{"formula": "Ca3GeO5", "sg": "P-43m, No. 215", "case": "-1% biaxial strain in the (001) plane", "xc": "rSCAN", "calculated VBM–CBM gap [eV]": 3.14}
{"formula": "Ni2AuAgIn4", "sg": "P2/m, No. 10", "xc": "DFT-r2SCAN", "average DOS within approximately ±0.2 eV of the Fermi level [states/eV per atom]": 0.391}
{"formula": "2H-MoTe2", "sg": "P6_3/mmc, No. 194", "case": "+4.5% shear strain between [1-100] and [0001]", "xc": "DFT-HSE06", "calculated VBM–CBM gap [eV]": 1.18, "expt.": "unstrained MoTe2 (2H, P63/mmc): band gap 0.88 eV (300 K, infrared measurement at ambient conditions)"}
{"formula": "TaCrW2C3", "sg": "R3m, No. 160", "xc": "PBEsol+DMFT", "largest lasting magnetic moment of any d shell in the paramagnetic regime [μ_B]": 0.275, "largest instantaneous d-shell moment m_inst [μ_B]": 1.924, "quasiparticle mass renormalization": 1.126}
{"formula": "L12 Ni3Si", "xc": "DFT (LDA)", "volume [Å3/atom]": 10.1}
{"formula": "UPdSb", "sg": "P6_3/mmc, No. 194", "xc": "DFT-PBEsol", "formation energy from the elements [eV atom⁻¹]": -0.41}
{"formula": "NiPt3Se4", "sg": "Fmmm", "xc": "SevenNet-l3i5 (machine-learned potential)", "volume [Å3/atom]": 21.3}
{"formula": "Al2OTeCl2", "sg": "Pmmn, No. 59", "case": "at 1 GPa", "xc": "DFT-HSE06", "calculated VBM–CBM gap [eV]": 0.00}